CsKS [P4/nmm]; PBEsol; calculated widest gap near the Fermi level: 2.369 eV; calculated gap between filled and empty levels: 2.369 eV
TlCr5S8 [No. 12], neutral v_Cr defect (site 1 of 3), 28-atom supercell; HSE06 (remark: not the ground state); calculated widest gap near the Fermi level: 0.576 eV; calculated gap between filled and empty levels: 0.000 eV; net spin moment of the cell: 24 μB; largest spin moment on one atom: 3.096 μB
MgHgZn2S4 [I-42m], Cu substituting for Hg, 1 in 4; HSE06; calculated widest gap near the Fermi level: 2.230 eV; calculated gap between filled and empty levels: 0.000 eV; largest spin moment on one atom: 0.359 μB
ordered ReSe0.5Te1.5 [No. 2], neutral Se_i defect, 36-atom supercell; HSE06; calculated widest gap near the Fermi level: 0.890 eV; calculated gap between filled and empty levels: 0.890 eV
tetragonal zircon BiVO4; HSE06; calculated widest gap near the Fermi level: 3.876 eV; calculated gap between filled and empty levels: 3.876 eV
Cs4In2S5 [No. 2]; HSE06; calculated widest gap near the Fermi level: 3.287 eV; calculated gap between filled and empty levels: 3.287 eV
AgHg2AlS4 [No. 121], In_Hg defect, on 1 of 8 sublattice sites; HSE06; calculated widest gap near the Fermi level: 1.454 eV; calculated gap between filled and empty levels: 0.000 eV
Ca3MnNiO6 [No. 167], Zn_Mn defect, on 1 of 4 sublattice sites; HSE06 (remark: not the ground state); calculated widest gap near the Fermi level: 2.906 eV; calculated gap between filled and empty levels: 1.179 eV; net spin moment of the cell: 19 μB; largest spin moment on one atom: 2.708 μB
RbAg3Se2 [No. 164]; HSE06; calculated widest gap near the Fermi level: 2.538 eV; calculated gap between filled and empty levels: 2.538 eV
ordered Mg0.125Cd0.25Zn0.625O [No. 6], neutral v_Zn defect (site 3 of 5), 32-atom supercell; HSE06; calculated widest gap near the Fermi level: 0.718 eV; calculated gap between filled and empty levels: 0.596 eV; net spin moment of the cell: 2 μB; largest spin moment on one atom: 0.574 μB
wurtzite-stannite Cu2ZnSiSe4, Ca_Cu defect, on 1 of 8 sublattice sites; r2SCAN; calculated widest gap near the Fermi level: 0.720 eV; calculated gap between filled and empty levels: 0.000 eV; vs expt.: undoped Cu2ZnSiSe4 (wurtz-stannite, Pmn21): band gap 2.2 eV (indirect, E parallel to c, extrapolated to 0 K)
CuHg2BS4 [No. 82]; HSE06; calculated widest gap near the Fermi level: 1.288 eV; calculated gap between filled and empty levels: 1.288 eV
ordered Cd0.125Zn0.875S0.875Se0.125 [No. 6], neutral v_S defect (site 4 of 7), 32-atom supercell; HSE06; calculated widest gap near the Fermi level: 2.278 eV; calculated gap between filled and empty levels: 2.278 eV
Ge3STe2 [No. 1], neutral v_Te defect (site 1 of 4), 48-atom supercell; HSE06; calculated widest gap near the Fermi level: 0.364 eV; calculated gap between filled and empty levels: 0.000 eV
TeSe2, S_Se defect in a sheet, on 1 of 24 sublattice sites; HSE06; calculated widest gap near the Fermi level: 2.130 eV; calculated gap between filled and empty levels: 2.130 eV
HfZr2Pt4Sb4 [Fmm2], Rh substituting for Pt, 1 in 12; HSE06; calculated widest gap near the Fermi level: 1.263 eV; calculated gap between filled and empty levels: 0.000 eV
HfCrRuAl [No. 216], neutral v_Ru defect, 32-atom supercell; HSE06; calculated widest gap near the Fermi level: 0.635 eV; calculated gap between filled and empty levels: 0.635 eV; net spin moment of the cell: 26 μB; largest spin moment on one atom: 3.606 μB
zircon-type LuVO4, Al_V defect, on 1 of 6 sublattice sites; r2SCAN; calculated widest gap near the Fermi level: 2.702 eV; calculated gap between filled and empty levels: 0.000 eV; vs expt.: undoped LuVO4 (I41/amd): band gap 3.79 eV (normal-incidence reflectance maximum)
M-YTaO4 [C2/c], Al substituting for Ta, 1 in 4; AM05; calculated widest gap near the Fermi level: 3.815 eV; calculated gap between filled and empty levels: 0.056 eV; vs expt.: undoped YTaO4 (C2/c): band gap 5.0 eV (transmittance)
α-TeO2; DD-r2SCANH; calculated widest gap near the Fermi level: 4.798 eV; calculated gap between filled and empty levels: 4.798 eV; vs expt.: band gap 3.69 eV (powder, 295 K, diffuse reflectance)
ordered Hf0.4Zr0.2Ti0.4S2 [No. 156]; HSE12; calculated widest gap near the Fermi level: 1.365 eV; calculated gap between filled and empty levels: 1.365 eV
ordered In0.8Al0.2P0.6Sb0.4 [No. 119], Te_Sb defect, on 1 of 6 sublattice sites; r2SCAN; calculated widest gap near the Fermi level: 0.599 eV; calculated gap between filled and empty levels: 0.000 eV
KLaIn2Cl6 [No. 146], neutral v_Cl defect (site 2 of 2), 30-atom supercell; PBEsol; calculated widest gap near the Fermi level: 2.004 eV; calculated gap between filled and empty levels: 0.405 eV
Ba2ZnO2Cl2 [No. 12], neutral v_Ba defect, 28-atom supercell; DD-r2SCANH; calculated widest gap near the Fermi level: 3.004 eV; calculated gap between filled and empty levels: 2.802 eV; net spin moment of the cell: 2 μB; largest spin moment on one atom: 0.797 μB
double perovskite MgLa2GeO6, Y_La defect, on 1 of 8 sublattice sites; GW (G0W0 from r2SCAN); calculated widest gap near the Fermi level: 7.295 eV; calculated gap between filled and empty levels: 7.295 eV
ordered Mg0.75Cd0.125Zn0.125O [No. 65], Ca_Mg defect (site 2 of 2), on 1 of 12 sublattice sites; HSE06; calculated widest gap near the Fermi level: 3.539 eV; calculated gap between filled and empty levels: 3.539 eV
KLiCrO4 [No. 82]; MS0; calculated widest gap near the Fermi level: 3.378 eV; calculated gap between filled and empty levels: 3.378 eV
Ca2MnO4 [Cmce], neutral O vacancy (6-fold site), 28-atom cell; PBEsol+U (remark: not the ground state); calculated widest gap near the Fermi level: 0.383 eV; calculated gap between filled and empty levels: 0.000 eV
AuTlS2 [P4/mbm], Co substituting for Au, 1 in 8; HSE06; calculated widest gap near the Fermi level: 0.594 eV; calculated gap between filled and empty levels: 0.594 eV; net spin moment of the cell: 2 μB; largest spin moment on one atom: 1.987 μB
AlSCl [No. 11]; B3LYP; calculated widest gap near the Fermi level: 5.444 eV; calculated gap between filled and empty levels: 5.444 eV
YSc4AlN6 [P2/m], Pb substituting for Y, 1 in 4; WC; calculated widest gap near the Fermi level: 0.331 eV; calculated gap between filled and empty levels: 0.000 eV
ordered GaP0.6As0.4 [No. 44], neutral v_Ga defect (next to 3 As and 1 P), 50-atom supercell; HSE06; calculated widest gap near the Fermi level: 1.339 eV; calculated gap between filled and empty levels: 0.000 eV; largest spin moment on one atom: 0.272 μB; vs expt.: undoped GaP0.6As0.4 (alloy, F-43m): band gap 2.1 eV (300 K)